DFT (PBEsol) predicts that Ba<sub>2</sub>SiSSe<sub>3</sub> [P2<sub>1</sub>/m, no. 11] has a computed bandgap energy of 2.3 eV.

MACE-MPA-0 (machine-learned potential) gives LaLuPBi [R3m, no. 160] a C<sub>44</sub> of 53.61 GPa, a polycrystalline Poisson's ratio ν (Hill average) of 0.278, a longitudinal sound velocity v<sub>l</sub> (polycrystalline) of 3.751 km s⁻¹, an isotropic aggregate V<sub>S</sub> of 2.079 km s⁻¹ and a θ<sub>D</sub> from the mean sound velocity of 226.1 K.

DFT (PBEsol) predicts that RuHfSi [Pnma, no. 62] has an average DOS within approximately ±0.4 eV of the Fermi level of 0.460 states/eV per atom.

DFT (r2SCAN) gives Pt2NiAgAl6 [P3m1] an a-axis length of 4.195 Å, a length of lattice vector c of 10.30 Å, a mass density of 7.602 g/cm3 and a mean nearest-neighbor separation of 2.501 Å.

HSE06+D3 predicts that ZrMo2O8 [P-3m1] (+1% uniaxial strain along [1-100]) has a computed E<sub>g</sub> (direct) of 4.780 eV, a strain energy of 0.464 meV atom⁻¹ and a uniaxial stress (+ tensile, − compressive) of 0.848 GPa.

r²SCAN0 predicts that NbTaO<sub>5</sub> [Cm, no. 8] (+4.5% [001]/[010] shear strain) has a computed bandgap energy of 5.4 eV.

r²SCAN+D3(BJ) predicts that ordered Hf<sub>0.25</sub>Zr<sub>0.75</sub>S<sub>0.75</sub>Se<sub>1.25</sub> [Cm, no. 8] has a shortest bond length from Zr to its first coordination sphere of 2.556 Å and a maximum first-shell Zr–neighbour separation r<sub>max</sub> of 2.695 Å.

DFT (PBEsol) predicts that Au<sub>5</sub>Ag<sub>3</sub>Nb<sub>4</sub> [I4mm, no. 107] has an average volume per atom of 17 A^3/atom.

DFT (PBEsol) gives Os2Sb2TeS [P-1] (-3.6% uniaxial strain along [010]) a harmonic mean of the directional hole effective masses of 0.647 m₀, a strain energy of 17.97 meV atom⁻¹ and a uniaxial stress (+ tensile, − compressive) of -7.888 GPa.

hybrid DFT (HSE06) gives GaCoOsZr [F-43m, no. 216] (remark: doubtful: it includes the strain energy of another functional's geometry) an E<sub>form</sub> of -0.4 eV atom⁻¹.

DFT (r2SCAN) predicts that ordered YSi<sub>1.25</sub>Ge<sub>0.75</sub> [C2, no. 5] has a mass density of 4.907 g/cm3, a mean nearest-neighbor separation of 2.601 Å, an a-axis length of 5.614 Å, a cell parameter along the b axis of 15.34 Å, a length of lattice vector c of 5.613 Å and a β (conventional cell) of 91.32 degrees.

WC gives Fe<sub>3</sub>Ta<sub>2</sub>Hf [P4/mmm, no. 123] (in the NbTa<sub>2</sub>Fe<sub>3</sub> lattice) a magnetic moment per atom of 0.3 μB/atom.

DFT (r2SCAN) predicts that RhScGe [P-62m, no. 189] (-0.8% uniaxial strain parallel to [11-20]) has an a-axis length of 6.658 Å, a length of lattice vector c of 3.852 Å, a mass density of 7.464 g/cm3, a mean nearest-neighbor separation of 2.609 Å, a shortest bond length from Rh to its first coordination sphere of 2.514 Å and a maximum first-shell Rh–neighbour separation r<sub>max</sub> of 3.108 Å. Experiment gives unstrained RhScGe (P-62m) a = 6.672, c = 3.794 Å.

DFT (PBEsol) predicts that Al<sub>5</sub>In<sub>2</sub>P<sub>3</sub>Sb<sub>4</sub> [R3m, no. 160] has a computed bandgap energy of 0.0 eV.

OFR2 predicts that ScNi6Zn [P-6m2] has an average DOS within approximately ±0.2 eV of the Fermi level of 0.903 states/eV per atom, a spin polarization near the Fermi level of -59.52 % and a max. atomic spin moment m<sub>s</sub> of 0.308 μB.

PET-MAD-S 1.6 (machine-learned potential) gives Ba4Mg3Zn [P4/mmm] a VRH shear modulus G of 11.73 GPa, a Young's modulus E in the Hill approximation of 28.85 GPa, a C<sub>11</sub> of 28.33 GPa, a C<sub>12</sub> of 12.03 GPa, a C<sub>13</sub> of 13.18 GPa and a C<sub>33</sub> of 26.65 GPa.

SCAN+rVV10 gives GaBN2 [P-4m2] (+2% uniaxial strain along [110], other dimensions held) a computed E<sub>g</sub> (direct) of 3.748 eV.

rigid-ion Morse (force field) predicts that tetragonal SrSnO3 [I4/mcm] (+1.5% biaxial strain in the (001) plane) has an average volume per atom of 14 A^3/atom. Measurements on unstrained SrSnO3 (Pnma) find a volume of 13.07 Å³/atom (diffraction).

DFT (PBEsol) gives Cr<sub>2</sub>Sc<sub>2</sub>CSi<sub>2</sub> [C2/m, no. 12] an average DOS within approximately ±0.2 eV of the Fermi level of 0.383 states/eV per atom.

HSEsol predicts that SrCa3Cu4 [P3m1] (-2% uniaxial strain along [1-100]) has an average DOS within approximately ±0.2 eV of the Fermi level of 0.447 states/eV per atom.

vdW-DF-C09 gives SrRuO3 [I4/mcm] (+2.4% biaxial strain in the (100) plane) a magnetic moment per atom of 0.3 μB/atom. Measurements on unstrained SrRuO3 (orthorhombic perovskite, Pnma) find a saturation moment per atom of 0.28 μB.

PET-OMAD-S (machine-learned potential) gives CrNbMo<sub>2</sub>W<sub>2</sub>C<sub>6</sub> [Cm, no. 8] an average volume per atom of 10 A^3/atom.

WC predicts that AgW<sub>2</sub>Ta [Fm-3m, no. 225] has an average DOS within approximately ±0.2 eV of the Fermi level of 0.911 states/eV per atom.

PBEsol+U predicts that MnCsBr<sub>3</sub> [P6<sub>3</sub>/mmc, no. 194] ((0001) in-plane biaxial strain of -1%) (remark: not the ground state) has an average electron effective mass of 1.34 m₀.

hybrid DFT (HSE06) gives BiSrSeS [R3m, no. 160] (remark: doubtful: it includes the strain energy of another functional's geometry) an E<sub>form</sub> of -1.0 eV atom⁻¹.

hybrid DFT (HSE06) predicts that fluorite AmO<sub>2</sub> ((001) biaxial strain, ε<sub>∥</sub> = +2.25%, ε<sub>⊥</sub> = 0) has a max. atomic spin moment m<sub>s</sub> of 4.790 μB, a strain energy of -63.04 meV atom⁻¹ and an average in-plane stress (σ<sub>xx</sub> + σ<sub>yy</sub>)/2 (tensile > 0) of 10.43 GPa.

DFT (PBEsol) gives ScCuOTe [P4/nmm, no. 129] a computed E<sub>g</sub> (direct) of 0.956 eV.

DFT (PBEsol) predicts that zircon-type VLuO<sub>4</sub> (-0.5% uniaxial strain parallel to [110]) (remark: doubtful) has a harmonic mean of the directional hole effective masses of 6.741 m₀.

DFT (r2SCAN) predicts that C<sub>4</sub>H<sub>7</sub>I<sub>2</sub>NS<sub>2</sub> [Cc, no. 9] has an a-axis length of 16.44 Å, a cell parameter along the b axis of 5.996 Å, a mass density of 2.520 g/cm3, a mean nearest-neighbor separation of 1.410 Å, a β (conventional cell) of 126.8 degrees and a shortest bond length from N to its first coordination sphere of 1.321 Å. When it is measured, a = 16.121, b = 5.95, c = 13.105 Å (293 K, X-ray diffraction, on the paper's own axes).

SevenNet-0 (machine-learned potential) gives La3LuSc2O9 [P3m1] (-1% biaxial strain in the (0001) plane) a strain energy of 1.986 meV atom⁻¹ and an average in-plane stress (σ<sub>xx</sub> + σ<sub>yy</sub>)/2 (tensile > 0) of -2.273 GPa.

HSE06+D3 gives Kr [Im-3m] an average volume per atom of 56 A^3/atom.

vdW-DF-cx predicts that In<sub>3</sub>AgSb<sub>3</sub> [I4mm, no. 107] has a computed bandgap energy of 0.0 eV.